Compound & Space group & Case & Theory & Remark & Result & observed \\
\hline
GeSi$_{3}$O$_{8}$ & P321 & -2% biaxial strain in the (0001) plane & rigid-ion Morse (force field) & - & total energy per atom referenced to zero strain 4.657 meV atom⁻¹; half-trace of the in-plane stress tensor (compression negative) -1.741 GPa & - \\
Ge$_{9}$Si$_{5}$ & R3m & - & GFN1-xTB (tight binding) & - & C$_{33}$ 134.3 GPa; C$_{44}$ 33.87 GPa; Poisson's ratio (Hill) 0.281; Vickers hardness (empirical model) 5.692 GPa; isotropic aggregate V$_{P}$ 5.558 km s⁻¹; polycrystalline transverse sound velocity 3.066 km s⁻¹ & - \\
NaHSn$_{2}$O$_{5}$ & Cm & on the lattice of NaHZr2O5 & PBE & - & calculated lowest direct band-gap energy E$_{dir}$ 0.258 eV & - \\
RuCu & Cmmm & - & PBEsol & - & D(E) averaged from about 0.2 eV below to about 0.2 eV above E$_{F}$ 1.298 states/eV per atom; average Fermi velocity 3.572 10⁵ m/s & - \\
L10 NiFe & P4/mmm & - & revPBE & - & magnetic moment per atom 1.58 Bohr magnetons per atom & Fe0.5Ni0.5 (alloy, Fm-3m): saturation moment per atom 1.56 μB (single crystal, 300 K, disordered, volume magnetization) \\
NbP & Fm$\bar{3}$m & - & PET-OMat-S (machine-learned potential) & - & V/N 16.5 Å^3/atom & - \\
Ga4TeSe2S & P3m1 & -3% biaxial strain in the (0001) plane & PBE+D3(BJ) & without LO-TO splitting & ω$_{max}$(Γ) 338 1/cm & - \\
Zr$_{3}$TiN$_{4}$ & Pm$\bar{3}$m & - & PBEsol & - & incompressibility 272 GPa & - \\
Sr$_{3}$HfTi$_{2}$O$_{9}$ & P4/mmm & at 4 GPa & r2SCAN & doubtful & directionally averaged hole effective mass (harmonic mean) 1.270 m₀ & - \\
Ga$_{2}$SeS & P$\bar{6}$m2 & -0.5% biaxial strain in the (0001) plane & PBE+D3(BJ) & - & total energy per atom referenced to zero strain 0.550 meV atom⁻¹; half-trace of the in-plane stress tensor (compression negative) -0.629 GPa & - \\
tetragonal Sr$_{2}$NiMoO$_{6}$ & - & - & PBEsol & - & largest local magnetic moment (spin contribution) 1.543 μB & ordered moment 1.88 μB (for Ni, 20 K, neutron powder diffraction) \\
Sr$_{2}$MnFeO$_{6}$ & P4/mmm & +0.75% shear strain between [110] and [001] & r2SCAN+rVV10 & - & magnetic moment per atom 0.70 Bohr magnetons per atom & - \\
LiSbS$_{2}$ & C2/c & +1.6% uniaxial strain along [010] & r2SCAN+D3(BJ) & - & total energy per atom referenced to zero strain 0.732 meV atom⁻¹; stress along the uniaxial loading direction (positive for tension) 0.717 GPa & - \\
MnPS$_{3}$ & C2/m & +1% biaxial strain in the (001) plane & rev-vdW-DF2 & - & longest S–neighbour distance in the first coordination sphere 2.050 Å; lattice strain perpendicular to the (001) planes -0.399 % & - \\
Sb$_{2}$SeTe$_{2}$ & - & 2D form, -3% biaxial strain in its plane & LAK & doubtful & conduction band minimum below the vacuum level 3.49 eV & - \\
MoRu$_{2}$Al & Fm$\bar{3}$m & - & PET-OMat-S (machine-learned potential) & - & lowest zone-center optical phonon frequency (negative if imaginary) 171.6 1/cm & - \\